Computed values

In the lab, GaS (layered hexagonal, P63/mmc) shows a band gap of 2.52 eV (photoconductivity spectroscopy).
Task: estimate the PBE+D3(BJ) result for GaS in P-6m2.
Answer: calculated band gap 1.6 eV

Experiment gives unstrained CuMnSb (F-43m) a band gap of 0 eV (a metal, no gap).
Task: estimate the DFT (PBE) result for CuMnSb in I-4m2 (-2% uniaxial strain along [110]).
Answer: calculated band gap 0.0 eV

Measurements on InTe (tetragonal TlSe-type, I4/mcm) find a band gap of 0.4 eV (77 K, scanning tunnelling spectroscopy).
Q: What does r2SCAN+D3(BJ) give for InTe in P-6m2?
A: The calculated band gap is 0.6 eV.

Q: What does GW (G0W0@PBE) give for MgS2 in R-3m?
A: The calculated band gap is 2.4 eV.

Q: What does DFT (PBE) give for hexagonal BaVSe3 in P63/mmc (spins alternating (0001) planes)?
A: The calculated band gap is 0.0 eV.

Experimentally, MgTe (phase not stated) has a band gap of 3.5 eV (approximate value).
Q: What does HSE06@PBE give for NiAs-type MgTe in P6_3/mmc?
A: The calculated band gap is 1.5 eV.

Q: What does HSE06+D3(BJ) give for AsAlN2 in P3m1 (on the lattice of InAlN2)?
A: The calculated band gap is 0.0 eV.

Task: estimate the DFT (PBEsol) result for ordered Sn0.2Si0.8C in Imm2 (P = 4 GPa).
Answer: calculated band gap 0.8 eV

Task: estimate the r2SCANh result for TaAlO4 in P-4m2.
Answer: calculated band gap 4.2 eV

Task: estimate the HSE06 hybrid DFT result for Al3BSb2As2 in Pmm2.
Answer: calculated band gap 0.5 eV

In the lab, GaSe (P63mc) shows a band gap of 3.0 eV (film, 2 layers, 77 K, scanning tunnelling spectroscopy).
Task: estimate the r2SCAN+D3(BJ)-ATM result for δ-GaSe.
Answer: calculated band gap 1.5 eV

Task: estimate the HSE06 hybrid DFT result for CdZn3S3Se in Amm2.
Answer: calculated band gap 2.1 eV

Task: estimate the HSE06 hybrid DFT result for PtSn4S10 in P-3m1 (at the lattice parameters of Sn4PtSe10).
Answer: calculated band gap 1.1 eV

Task: estimate the revPBE result for kesterite SnZnCu2S4.
Answer: calculated band gap 0.2 eV

Experimentally, GaP0.5As0.5 (alloy, F-43m) has a band gap of 2.05 eV.
Task: estimate the PBE+SOC result for CuPt-ordered GaP0.5As0.5 in R3m.
Answer: calculated band gap 1.0 eV

Q: What does HSE06 hybrid DFT give for Li2CuSb in F-43m?
A: The calculated band gap is 1.0 eV.

Task: estimate the HSE06@PBE result for BaNaF3 in Pm-3m.
Answer: calculated band gap 8.4 eV

In experiments on TiSrO3 (Pm-3m) at ambient pressure, the band gap is 3.2 eV (298 K).
Q: What does GW (G0W0@PBE) give for cubic TiSrO3 (P = 2 GPa)?
A: The calculated band gap is 3.3 eV.

Q: What does HSE03 give for In4Sb3P in P-43m?
A: The calculated band gap is 0.0 eV.

Task: estimate the HSE06@PBE result for Na2Rb2PBr in P4mm.
Answer: calculated band gap 0.8 eV

Q: What does DFT (PBEsol) give for LaTaO4 in I-4m2 (+1% uniaxial strain along [110])?
A: The calculated band gap is 2.3 eV.

Task: estimate the WC result for ordered Sc0.8In0.2N in R-3m (biaxially strained by +2% in the (0001) plane).
Answer: calculated band gap 0.4 eV

Q: What does HSE06@PBE give for ordered In0.25Al0.75N in Pm (biaxially strained by +1.5% in the (001) plane)?
A: The calculated band gap is 3.1 eV.

Q: What does DFT (PBE) give for ZrGeO4 in Cmmm?
A: The calculated band gap is 1.4 eV.

Q: What does HSE06@PBE give for In2YLaO6 in P3m1 (P = 6 GPa)?
A: The calculated band gap is 2.9 eV.

Q: What does r2SCAN meta-GGA give for cubic SrF2 in Fm-3m?
A: The calculated band gap is 7.6 eV.

Q: What does HSE03 give for PbCdNa2O4 in I-4m2 (P = 3 GPa)?
A: The calculated band gap is 1.5 eV.

Task: estimate the MS2 result for ordered SnS0.5Se0.5 in R-3m.
Answer: calculated band gap 0.0 eV

Q: What does HSE06@PBE give for ordered Sn0.5Ge0.5Se in Pmc2_1 (uniaxially strained by -4.5% along [100])?
A: The calculated band gap is 0.9 eV.

In the lab, AlN (phase not stated) shows a band gap of 6.2 eV (extrapolated to 0 K, Varshni fit).
Task: estimate the rev-vdW-DF2 result for AlN in P-6m2.
Answer: calculated band gap 1.8 eV

Task: estimate the r2SCAN+D3(BJ) result for InAl2AsBi2 in Cm.
Answer: calculated band gap 0.0 eV

Q: What does PBE+D3(BJ) give for AlB2N3 in Cmc2_1?
A: The calculated band gap is 4.1 eV.